Compound, Space group, Case, Method, Remark, V/N [Å³ per atom], observed
Ni2NCl, P3m1, -, DFT-PBEsol, -, 13, -
Ru4Pt2NiAl7, P4mm, at 6 GPa, DFT-r2SCAN, -, 13, -
Mg₂TeS, #115, -, BLYP, -, 29, -
NaCuTe, P4/nmm, -, DFT-PBEsol, -, 22, volume 22.73 Å³/atom (diffraction)
In3Ga2AlP6, Cm, -, DFT (LDA), -, 22, -
α-CsPbI₃, #221, external pressure of 2 GPa, DFT-PBEsol, -, 45, "CsPbI3 (Pnma) at ambient pressure: volume 44.39 Å³/atom (293 K, diffraction)"
CsNaSnN2, P-4m2, -, PET-OMat-S (machine-learned potential), -, 23, -
SnSi₄Ge₅, #160, [0001] axis strained uniaxially by +1.6%, GFN1-xTB (tight binding), -, 24, -
TiSiC₂, #156, -1.5% isotropic strain within the (11-20) plane, DFT-PBEsol, -, 11, -
L12 Fe₃Ge, -, -, DFT-PBE, -, 12, Fe3Ge (P63/mmc): volume 12.21 Å³/atom (diffraction)
SnSiO4, Cmmm, -, PBEsol+U, -, 10, -
MoN, #194, -, DFT-PBE, -, 10, MoN (P63mc): volume 10.01 Å³/atom (diffraction)
CuAg, #221, -, DFT-r2SCAN, -, 14, -
Cd2Zn3S3Se2, R3m, -1.5% uniaxial strain along [0001], DFT-PBEsol, -, 23, -
InAlN₂, #156, external pressure of 3 GPa, PET-OMat-S (machine-learned potential), -, 13, -
Al3In, I4/mmm, +2% biaxial strain in the (001) plane, DFT (LDA), "doubtful: the k-mesh, or the interpolation on it, may be too coarse", 18, -
Sr₂SnZrO₆, #25, external pressure of 12 GPa, MACE-MPA-0 (machine-learned potential), doubtful, 13, -
SiGe₅P₈, #6, external pressure of 3 GPa, AM05, -, 21, -
Pb₃HfTi₂O₉, #6, -, DFT-PBEsol, -, 13, -
IrPt₂NiSi₂, #166, external pressure of 8 GPa, PET-MAD-S 1.6 (machine-learned potential), -, 14, -
K₂MgCrF₆, #139, external pressure of 5 GPa, DFT-PBE, -, 13, -
HfWS₅, #107, external pressure of 3 GPa, PET-OMAD-S (machine-learned potential), -, 31, -
PdPt₃, #123, -, PW91, -, 16, -
Pb2CuO2Cl2, I4/mmm, -, DFT (LDA), -, 17, -